Computed values

Calculations on Co2Fe (space group C2/c, no. 15) (uniaxial [010] strain of +1.2%) with PBEsol yield a lowest Γ-point phonon frequency excluding acoustic modes (imaginary reported as negative) of 87.18 cm⁻¹.
With PET-OMat-S (machine-learned potential), we obtain for Rh2Ni4AlGe5 (space group I4/mmm) an incompressibility of 147 GPa.
With r2SCAN+rVV10, we obtain for BeZn3S3Te (space group P3m1, no. 156) a cell volume per atom of 20 A^3/atom.
With r2SCAN+D3(BJ), we obtain for Nb3Si2 (space group P4/mbm, no. 127) a calculated E_gap of 0.0 eV.
Calculations on NaO (space group P-6m2, no. 187) with MACE-MPA-0+D3(BJ) (machine-learned potential) yield a cell volume per atom of 13 A^3/atom. Experiment gives NaO (P-62m) a volume of 12.48 Å³/atom (diffraction).
With mBJ, we obtain for MgZnSe2 (space group R3m) an electron effective mass of 0.22 m_0.
Calculations on NbV3S10 (space group Pm, no. 6) with rVV10 yield a cell volume per atom of 22 A^3/atom.
Calculations on BeHg2ZnTe4 (space group R3m, no. 160) (under biaxial strain of -1.2% in the (10-10) plane) with MACE-MPA-0 (machine-learned potential) yield a lowest Γ-point phonon frequency excluding acoustic modes (imaginary reported as negative) of 20.08 cm⁻¹.
With optB88-vdW, we obtain for LaTlSSe (space group P-6m2, no. 187) a mh* (harmonic average over directions) of 0.381 m_0.
Calculations on TeSe2 (space group R-3m) (+1.5% uniaxial strain along [1-100]) with optPBE-vdW yield an E(ε) − E(0) of 1.157 meV atom⁻¹ and a stress along the uniaxial loading direction (positive for tension) of 0.865 GPa.
With PBEsol, we obtain for Y3LuO8 (space group Cm, no. 8) a cell volume per atom of 12 A^3/atom.
Calculations on Sc2Ni2Ge (space group Immm, no. 71) (biaxially strained by +3% in the (010) plane, cell otherwise fixed) with AM05 yield a DOS within ~0.2 eV of EF of 0.790 states/eV per atom.
Calculations on InGa5P4As2 (space group P1, no. 1) with PET-OMat-S (machine-learned potential) yield an E_f of -0.4 eV atom⁻¹.
Calculations on Mg3ZnSe4 (space group R-3m, no. 166) (external pressure of 10 GPa) with PET-OMat-S (machine-learned potential) yield a κl,avg (300 K) of 4.153 W/m·K, a κ_lat ⊥ c at 300 K of 3.994 W/m·K, a lattice thermal conductivity κL along c at 300 K of 4.473 W/m·K and a lattice thermal conductivity (κxx + κyy + κzz)/3 at 300 K with one isotope per element of 4.241 W/m·K.
Calculations on MgS2 (space group Pa-3) (-2% biaxial strain in the (001) plane) with PET-OMAD-S (machine-learned potential) yield an E(ε) − E(0) of 6.260 meV atom⁻¹ and an average in-plane normal stress (+ tensile, − compressive) of -2.793 GPa.
With LDA, we obtain for TaNb3AsBi3 (space group Pmm2, no. 25) a DOS within ~0.2 eV of EF of 0.290 states/eV per atom.
With HSE06, we obtain for Zr5Sn (space group Cmmm, no. 65) a calculated E_gap of 0.0 eV.
Calculations on PbSnSTe (space group P21/m, no. 11) with r2SCAN+rVV10+SOC (remark: doubtful: the gap is so narrow that the bands may be inverted) yield an electron effective mass of 0.08 m_0.
With r2SCAN, we obtain for Ba2Pt2RhAuB4 (space group C222) (remark: without LO-TO splitting) a top zone-centre optical mode of 577 cm⁻¹.
Calculations on Li4AuBr5 (space group R3m, no. 160) with r2SCAN yield an electron effective mass of 0.50 m_0.
Calculations on Al3GaS4Se2 (space group Cm, no. 8) with r2SCAN yield a mh* (harmonic average over directions) of 1.973 m_0.
With GW (G0W0@HSE06), we obtain for ScInGaN3 (space group P3m1, no. 156) (external pressure of 3 GPa) a calculated lowest direct band-gap energy E_dir of 3.107 eV.
Calculations on Cu2SiTe3 (space group Cm, no. 8) with optPBE-vdW yield a cell volume per atom of 27 A^3/atom.
With LDA, we obtain for In3AlPN3 (space group P3m1, no. 156) an E_f of -0.3 eV atom⁻¹.